When B2 C4 Ca1 (#38) is calculated with HSE06 hybrid DFT, the theoretical minimum direct energy gap is 0.33 eV.
When Hf1 O3 Tl2 (#63) is calculated with HSE06 hybrid DFT, the theoretical minimum direct energy gap is 3.35 eV.
We ran HSE06 hybrid DFT on Cs2 Ni1 Pt2 Se4 (#69) and found that its theoretical minimum direct energy gap is 1.94 eV.
When Mg4 Ni3 O8 (#139) is calculated with r²SCAN+U, the theoretical minimum direct energy gap is 1.93 eV.
We ran r²SCAN+U on Li1 Mn1 O4 Ti1 (#15) and found that its theoretical minimum direct energy gap is 1.57 eV.
We ran r²SCAN+U on La2CuFeO6 (R-3) and found that its theoretical minimum direct energy gap is 1.00 eV.
When Br1 Ir1 S1 (#148) (nonmagnetic calculation) is calculated with r²SCAN+rVV10, the theoretical minimum direct energy gap is 1.42 eV.
We ran r2SCAN meta-GGA on inverse spinel Mg2TiO4 (Imma) and found that its theoretical minimum direct energy gap is 3.16 eV.
We ran r²SCAN+U on Mn2O3F (Amm2) and found that its theoretical minimum direct energy gap is 1.19 eV.
We ran HSE06 hybrid DFT on Cl5 O2 Ta2 (#12) and found that its theoretical minimum direct energy gap is 1.99 eV.
We ran HSE06 hybrid DFT on Zr3O4S2 (P-3m1) and found that its theoretical minimum direct energy gap is 3.23 eV.
When Cl1 N1 Zn2 (#166) is calculated with HSE06 hybrid DFT, the theoretical minimum direct energy gap is 1.65 eV. In experiments on Cl1 N1 Zn2 (Pna21), the band gap is 3.21 eV.
We ran DFT (PBE) on PtSbP (P213) and found that its theoretical minimum direct energy gap is 0.76 eV.
We ran HSE06 hybrid DFT on RbF3 (R-3m) and found that its theoretical minimum direct energy gap is 4.28 eV.
When rhombohedral KNbO₃ (#160) is calculated with r2SCAN meta-GGA, the theoretical minimum direct energy gap is 3.65 eV.
When Cu1 O3 Si1 (#51) is calculated with DFT (PBE), the theoretical minimum direct energy gap is 1.24 eV. In experiments on Cu1 O3 Si1 (dehydrated dioptase, R-3), the band gap is 3.52 eV (powder, 300 K, UV-VIS reflectance).